Calculated properties

formula & symmetry & case & method & result & measured \\
\hline
Al2Cu & P4/mmm & - & DFT-PBE & volume 16.3 Å³/atom & Al2Cu (I4/mcm): volume = 14.96 Å³/atom (diffraction) \\
In2Fe2CSe & P4mm & -1.6% biaxial strain in the (001) plane & DFT-PBEsol & density of states within about 0.2 eV of the Fermi level 0.522 states/eV per atom; energy relative to the unstrained cell 6.370 meV/atom; mean in-plane stress, positive in tension -3.591 GPa & - \\